Calculated properties

Li10SiP2Se12 (P42mc, no. 105) (uniaxial [100] strain of +1%) was studied in HSE06 (remark: doubtful), where its hole mass (harmonic mean over directions) equals 2.596 m_e. Ga6PtCa (P4/mmm, no. 123) (-0.5% (001) biaxial strain) was studied in vdW-DF-C09, where its density of states within about 0.2 eV of the Fermi level equals 0.284 states/eV per atom. Within HSE06, NiZnCe2N (P4/mmm, no. 123) is found to have a calculated band gap of 0.00 eV. Within HSE06+D3(BJ), Ga7AlTe2Se6 (P3m1) (+1% uniaxial strain along [1-100]) is found to have a calculated band gap of 1.45 eV. CaBa3Si2O9 (P-3m1, no. 164) was studied in PBEsol, where its energy of formation equals -2.68 eV per atom. Within PET-OMat-S (machine-learned potential), TiCo2Al2 (R3m) (-1% uniaxial strain along [0001]) is found to have a volume of 13.4 Å³ per atom. delafossite CuLaO2 was studied in vdW-DF, where its mean electron mass equals 0.82 electron masses. Within PBEsol+D3(BJ), C14H8S6 (P21/c, no. 14) is found to have a hole mass (harmonic mean over directions) of 2.293 m_e. Within SevenNet-0 (machine-learned potential), Al6IrLa (P4/mmm, no. 123) is found to have an energy of formation of -0.55 eV per atom. Pt4TaS7Se3 (P3m1, no. 156) was studied in vdW-DF, where its density of states within about 0.4 eV of the Fermi level equals 0.206 states/eV per atom. rock-salt cobalt mononitride was studied in HSE06, where its density of states within about 0.2 eV of the Fermi level equals 0.060 states/eV per atom and its largest spin moment on one atom equals 0.018 μB. cubic antiperovskite Ca3GeO (at p = 1 GPa) was studied in B3LYP, where its calculated band gap equals 0.99 eV. Measurements on Ca3GeO (Imma) at ambient pressure find a band gap of 0.8 eV (powder, diffuse reflectance). Within PET-MAD-S 1.6+D3(BJ) (machine-learned potential), BiAt3 (R-3, no. 148) is found to have a bulk modulus of 13 GPa. Within HSE12s, ZrHf2SiO8 (P-42m, no. 111) is found to have an onset of strong absorption (10 per μm) of 7.202 eV, a reflectance at 589 nm of 11.28 %, a refractive index at 589 nm of 2.011, an extinction coefficient at 589 nm of 0.000, a refractive index at 193 nm of 2.387 and an extinction coefficient at 193 nm of 0.055. KHSe (P21/m, no. 11) was studied in HSE06 (remark: doubtful: it relaxed to a cell whose proportions differ from the given one's by over 8%), where its lowest optical phonon at the zone centre (negative if imaginary) equals 39.51 cm⁻¹. ZrLa2MgO6 (R-3, no. 148) (+0.5% (0001) biaxial strain) was studied in r2SCAN+rVV10, where its volume equals 13.1 Å³ per atom. Sn2Au5Cu5 (P2, no. 3) (at p = 7.5 GPa) was studied in HSEsol, where its calculated band gap equals 0.00 eV. TiPdSi (P-62m) was studied in MACE-MPA-0 (machine-learned potential), where its volume equals 14.9 Å³ per atom. CdZnCe (P63/mmc, no. 194) was studied in SevenNet-l3i5 (machine-learned potential), where its lowest optical phonon at the zone centre (negative if imaginary) equals 61.15 cm⁻¹. C3H6S (P21/c, no. 14) (at p = 3 GPa) was studied in HISS, where its calculated band gap equals 3.23 eV. Within r2SCAN, CrB-type niobium monoboride (Cmcm, no. 63) (+1.5% (001) biaxial strain) is found to have a longest distance from B to its first shell of neighbours of 1.868 Å and a strain normal to the (001) plane of -0.778 %. Within LDA, MnNF (Pmn21, no. 31) (at p = 8 GPa) is found to have a volume of 8.9 Å³ per atom. Within LDA, Ba6NiAu (P-31c) is found to have an energy of formation of -0.19 eV per atom. Cu4CdCaO6 (Pmm2, no. 25) was studied in MACE-MPA-0 (machine-learned potential), where its bulk modulus equals 72 GPa.